| formula | space group | case | functional | remark | result | experimental value |
|---|---|---|---|---|---|---|
| PdRh | - | (11-20) slab, slab thickness of about 10 Å | HSE06 | - | WF 4.78 eV | - |
| SSn | #19 | - | HSE06 | - | computed E_gap 1.62 eV | SSn (Pnma): band gap = 1.06 eV (single crystal, XPS and inverse photoemission) |
| CoMn3 | #194 | - | HSE06 | - | density of electronic states g(E) within roughly 0.2 eV on either side of the Fermi level 0.800 states/eV per atom | - |
| AcSCl | F-43m | (110) surface, 17.2 Å film | PBEsol | - | E_vac − E_CBM 1.88 eV | - |
| AgAuCu2(110) surface | #47 | 8.8-Å-thick slab | rVV10 | doubtful | density of electronic states g(E) within roughly 0.2 eV on either side of the Fermi level 0.405 states/eV per atom | - |
| Hf2MoPt | Fm-3m | Ag substituting for Pt, 1 in 8 | optB86b-vdW | - | density of electronic states g(E) within roughly 0.4 eV on either side of the Fermi level 0.469 states/eV per atom | - |
| Al4B2As3Sb3 | Cm | - | r²SCAN | - | unit cell dimension a 17.46 Å; unit-cell parameter b 3.953 Å; lattice constant c 7.998 Å | - |
| AuHgRbS2 | #2 | As(S), 1/12 substitution | HISS | doubtful | cell spin magnetic moment 1 Bohr magnetons | - |
| zircon-type O4VY | - | W(Y), 1/6 substitution | vdW-DF-cx | doubtful: the moment doesn't fit the electron count, so bands are partly filled on this k-mesh | cell spin magnetic moment 0.721 Bohr magnetons; maximum site-projected spin moment 0.312 Bohr magnetons | - |
| Cd2Hg2STe3(11-20) surface | #160 | 9.0-Å-thick slab | PBEsol | - | computed E_gap 0.93 eV | - |
| BaBi4CaMg4 | #65 | - | PET-OMAD-S (machine-learned potential) | - | volume per atom 30.3 Å³/atom | - |
| Bi4SSe4Te | #8 | - | PBEsol+D3(BJ) | doubtful: it includes the strain energy of another functional's geometry | mixing energy relative to Bi4STe5 and Bi4SSe5 in the Cm structure -5.238 meV atom⁻¹ | - |